crystal & space group & system & functional & remark & result & measured \\
\hline
C2 Mo1 Y1 & Pnma & (102) surface plane & PBEsol & - & surface formation energy 1.93 J/m2 & - \\
α-silver gallate & R-3m & - & HSE06 & - & ΔHf -1.28 eV per atom & - \\
Co2 Ni13 & P-1 & - & PBEsol & - & elastic shear modulus 115 GPa; Young modulus 297 GPa & - \\
MgZr3N4 & I4/mmm & dilute Ag solute & r2SCAN & - & Ag solution energy E_sol 2.32 eV; enthalpy of solution of Ag at saturation 2.32 eV; Ag-induced volume change per dopant atom 2.7 Å³ & - \\
purple plague (gold dialuminide) & - & (110) surface plane, slab: large & r2SCAN & - & energy of hydrogen adsorption with the regularized-restored SCAN (r²SCAN) functional -0.597 eV & - \\
Bi1 Sc3 Te2 & Cmcm & (011) surface plane & r2SCAN+rVV10 & - & work function 3.40 eV & - \\
Al1 Hf1 Mo1 & Cmcm & (100) surface plane & r2SCAN & - & work function 3.89 eV & - \\
K1 Nb4 O18 Sb5 & Cm & - & r2SCAN+rVV10 & - & bulk modulus K 72 GPa & - \\
Th3AsN3 & R3m & - & r2SCAN+rVV10 & - & cell volume per atom 19.4 A^3/atom & - \\
Ni4AuAl3 & P4/mmm & (112) surface, no spin & r2SCAN & - & work function 4.90 eV & - \\
Mo1 O48 Pb15 Zr16 & P1 & - & r2SCAN & the magnetic order is undecided & magnetic moment per atom 0.05 μ_B/atom & - \\
rutile tin(IV) oxide & P4₂/mnm & - & r2SCAN+rVV10 & - & calculated band gap 1.82 eV & band gap 3.8 eV (rutile, powder, UV-vis-NIR diffuse reflectance) \\
rock-salt CaS & Fm-3m & (100) surface & r2SCAN & - & ionization potential 5.07 eV & - \\
Nb1 P1 Ti1 & Pnma & (210) surface plane & r2SCAN+rVV10 & - & surface formation energy 2.31 J/m2 & - \\
ruthenium diboride & Pmmn & - & r2SCAN & - & magnetic moment per atom 0.00 μ_B/atom & - \\
luzonite-type In₀.₂₅Ga₀.₇₅P & P-43m & - & HSE06 & - & calculated band gap 2.08 eV & - \\